First-principles data

| Formula | Space group | System | Functional | Remark | Calculated band gap [eV] | measured |
|---|---|---|---|---|---|---|
| Zn2PtHf | F-43m, #216 | - | HSE06 | - | 0.0 | - |
| α-AlAgO2 | - | - | HSE06 | - | 2.8 | band gap = 3.2 eV (3-layer polytype, powder, diffuse reflectance) |
| Al6P2AsSb3 | P3m1, #156 | biaxial ε∥ = -1.5%, (11-20) plane | r2SCAN+D3(BJ) | - | 0.5 | - |
| Nb2CN | Amm2, #38 | - | r2SCAN+rVV10 | - | 0.0 | - |
| Cs2Sb2STe2Se | P1, #1 | - | GGA-PBEsol | - | 1.2 | - |
| Ni2HfSi2 | I4/mmm, #139 | [001] axis strained uniaxially by -1% | HSE06 | - | 0.0 | - |
| Sn2NaAgBr6 | R3, #146 | in the AgNaSn2Cl6 lattice | PBEsol+D3(BJ) | - | 2.1 | - |
| Ta2Se | P4/nmm, #129 | +3% biaxial strain parallel to (001), zero out-of-plane strain | HSE06+D3(BJ) | - | 0.0 | unstrained Ta2Se (P4/nmm): band gap = 0 eV (a metal, no gap) |
| wurtzite AlP | P63mc | at 1 GPa | HSE06 | - | 2.7 | AlP (zincblende, F-43m) at ambient pressure: band gap = 2.43 eV (300 K, indirect) |
| Ga2InTeSe2 | P3m1, #156 | biaxial ε∥ = +1.2%, (0001) plane | HSE06+D3(BJ) | - | 0.7 | - |
| CsKNa2Te2 | P-3m1 | - | HSE06 | - | 2.8 | - |
| ScCdGaAl | Pmmm | - | HSE06 | - | 0.0 | - |
| Zn4MgSe3Te2 | R3m, #160 | biaxial ε∥ = -1%, (0001) plane | HSE06 | - | 1.5 | - |
| Ba3Ga4O9 | R-3m | - | r2SCAN+rVV10 | - | 2.9 | - |
| Hf2TiNbN | P4/mmm | - | rev-vdW-DF2 | - | 0.0 | - |
| KCsF2 | R-3m, #166 | - | HSE06 | - | 7.6 | - |
| MgHfPtZn | F-43m | +1.5% biaxial strain in the (001) plane | GGA-PBEsol | - | 0.0 | - |
| Ir6TaZr | P4/mmm, #123 | - | WC | - | 0.0 | - |
| HfSi5C6 | R3 | +3% biaxial strain in the (0001) plane, other dimensions held | GW (G0W0@PBE) | - | 2.1 | - |
| CdI2-type VI2 | P-3m1, #164 | [1-100] axis strained uniaxially by -3% | DD-RSH-CAM | - | 4.7 | - |
| AlBN2 | P3m1, #156 | under 10 GPa pressure | DD-r2SCANH | - | 6.4 | - |
| MgHgCd2S4 | Pmm2, #25 | - | HISS | - | 2.4 | - |
| MoMn3 | Immm, #71 | - | PBEsol+SOC | doubtful | 0.0 | - |
| L21 GaNi2Mn | - | - | HSE12s | - | 0.0 | GaNi2Mn (phase not stated): band gap = 0 eV (metallic, no gap) |